First-principles data

r2SCAN run on ZrIrSn (Pnma, orthorhombic) finished: formation energy = -0.8 eV/atom
r2SCAN+rVV10 run on Ti2Au3Cd2 (I4/mmm) finished: net magnetic moment = 0.0 μB/atom
HSE06 run on Li2MoO3(OH)2 (Cc) finished: computed least direct gap = 4.44 eV
r2SCAN+rVV10 run on CaAgCl3 (R3c) finished: density = 3.35 g/cm³, energy above competing phases = 25 meV/atom, cohesive energy = 3.79 eV/atom
r2SCAN run on Ni3Zn (Pm-3m, cubic) finished: volume = 11 Å³/atom
r2SCAN+rVV10 run on NaBaHg2F5 (I4/mcm, tetragonal) finished: formation energy = -2.5 eV/atom
G0W0 with the Bethe-Salpeter equation (from r2SCAN) run on ScTaO3F2 (Pba2, orthorhombic) (remark: estimated for the indirect exciton, with the direct one at 4.63 eV) finished: computed optical gap by G0W0 and the Bethe-Salpeter equation = 3.86 eV
r2SCAN run on Y5Se7 (C2/m, monoclinic) finished: density = 5.30 g/cm³, energy above competing phases = 17 meV/atom, cohesive energy = 5.36 eV/atom, states at Fermi level = 0.13 per eV per atom
PBE with independent particles and HSE06's gap, at 589 nm run on KLi2As (Fm-3m, cubic), gap: HSE06, wavelength: 589, thickness: 500 finished: refractive index at 589 nm = 3.06, birefringence at 589 nm = 0.000
r2SCAN run on LiCu2Sn (P63/mmc, hexagonal) finished: density = 7.00 g/cm³, energy above competing phases = 15 meV/atom, cohesive energy = 3.34 eV/atom, states at Fermi level = 0.21 per eV per atom
r2SCAN run on Ba2PdO3 (Immm, orthorhombic) finished: volume = 18 Å³/atom; vs measured: volume = 17.39 Å³/atom (diffraction)
r2SCAN run on Ti4Nb11Cu (P-43m, cubic) finished: formation energy = 0.0 eV/atom
PBE run on RbSrBi2O6 (Fm-3m, cubic) finished: formation energy = -1.4 eV/atom
PBEsol run on Na5AgTe3 (P3m1, trigonal) finished: net magnetic moment = 0.0 μB/atom
r2SCAN+rVV10 run on Fe3CrO4(OH)4 (R3m, rhombohedral) finished: density = 4.02 g/cm³, energy above competing phases = 60 meV/atom, cohesive energy = 4.72 eV/atom
PBEsol run on Yb2ReOs3 (P63/mmc, hexagonal) finished: density = 17.70 g/cm³, states at Fermi level = 1.50 per eV per atom